DFT results

1. Cr5As3 in Pnma: r2SCAN+rVV10 (remark: the magnetic order is undecided) largest atomic moment 3.37 μB, magnetisation 0.34 T, size of the spin polarisation at Fermi level 35 %, lead of parallel spins over the best other order -203 meV per magnetic atom
2. orthorhombic Hf₃WN in #63: r2SCAN+rVV10 formation energy -0.70 eV per atom
3. monoclinic PtRuTe₄ in #10: HSE06 calculated band gap 0.00 eV
4. hexagonal SrGaSi in #187: PBE net magnetic moment 0.00 μB per atom
5. cubic cesium lead bromide in #221: r2SCAN+rVV10 bulk modulus 23 GPa [observed: CsPbBr3 (orthorhombic perovskite, Pnma): bulk modulus 17.5 GPa (300 K, high-pressure synchrotron powder XRD)]
6. monoclinic Na₂Li₃CuO₄ in #12: HSE06 calculated band gap 2.58 eV
7. tetragonal CuZn₂GaTe₄ in #82: HSE06 calculated least direct gap 1.54 eV
8. MoSeI in F-43m: rev-vdW-DF2 net magnetic moment 0.00 μB per atom
9. triclinic CoHF₃·H₂O in #1: r2SCAN largest atomic moment 2.57 μB, magnetisation 0.00 T, lead of parallel spins over the best other order -43 meV per magnetic atom
10. tetragonal BaPd₂Zn₂ in #139: r2SCAN formation energy -0.53 eV per atom
11. Y2RhPd in Fm-3m, (110) surface: r2SCAN work function 3.34 eV
12. monoclinic K₃InF₆ in #14: HSE06 calculated least direct gap 7.84 eV
13. monoclinic Li₃GdCl₆ in #5: r2SCAN+rVV10 density 2.98 g/cm³, energy above competing phases 37 meV/atom, cohesive energy 4.02 eV/atom
14. monoclinic Li₄Fe₃O₇ in #12: r2SCAN+U volume 8.7 Å³ per atom
15. monoclinic thorium triselenide in #11: r2SCAN+rVV10 net magnetic moment 0.00 μB per atom
16. hexagonal LuCo₃Ni₂ in #191, double counting: fixed, kelvin: 600: PBEsol+DMFT at 600 K with a fixed double counting magnetic ions' share of the states at the poorer edge of the gap by DMFT, taken as 0 if there is no gap or a wide band sets it 0.0 %, mean lasting moment of the Co atoms by DMFT 0.7 μB
17. TlCuMn2Te3 in Cmme: r2SCAN+rVV10 density 6.58 g/cm³, energy above competing phases 67 meV/atom, cohesive energy 3.33 eV/atom
18. triclinic RbHSO₄·H₂O in #1: rev-vdW-DF2 volume 12.7 Å³ per atom
19. rhombohedral LaZn₃P₃ in #160: r2SCAN+rVV10 net magnetic moment 0.00 μB per atom
20. monoclinic Ra₄SrUO₈ in #12: HSE06 calculated least direct gap 3.50 eV
21. monoclinic KCr₃S₅ in #11: r2SCAN net magnetic moment 0.33 μB per atom
22. monoclinic bismuth(III) oxide in #8: r2SCAN+rVV10 density 8.47 g/cm³, energy above competing phases 161 meV/atom, cohesive energy 3.91 eV/atom [observed: Bi2O3 (P21/c): cohesive energy 1735.6 kJ/mol (298.15 K, enthalpy of atomisation at 298 K); Bi2O3 (α (bismite), P21/c): density 9.371 g/cm³ (298 K, X-ray density)]
23. tetragonal CeCo₂P₄ in #139: r2SCAN net magnetic moment 0.00 μB per atom
24. cubic LiEu₂In in #225: r2SCAN density 5.72 g/cm³, cohesive energy 2.42 eV/atom, states at Fermi level 0.886 per eV per atom
25. tetragonal LiScSiO₄ in #82: r2SCAN calculated least direct gap 5.26 eV
26. monoclinic Cr₃V₂O₁₀ in #12: r2SCAN+U net magnetic moment 0.53 μB per atom
27. cubic SrCuH₃ in #221: r2SCAN density 4.89 g/cm³, cohesive energy 2.91 eV/atom, states at Fermi level 0.05 per eV per atom
28. tetragonal SrCd₂In₂ in #139: r2SCAN net magnetic moment 0.00 μB per atom
29. orthorhombic CaCrMoO₄ in #74: r2SCAN+U (remark: the magnetic order is undecided) net magnetic moment 0.00 μB per atom
30. tetragonal yttrium lithium fluoride, temperature: 1200: PET-MAD, by classical dynamics at 300 K linear thermal expansion at 300 K in dynamics under a universal potential 17.1 10⁻⁶/K
31. Pb2VMoO6 in P21/c: r2SCAN+U net magnetic moment 0.00 μB per atom
32. orthorhombic LiLaTi₂O₆ in #26: r2SCAN+U net magnetic moment 0.00 μB per atom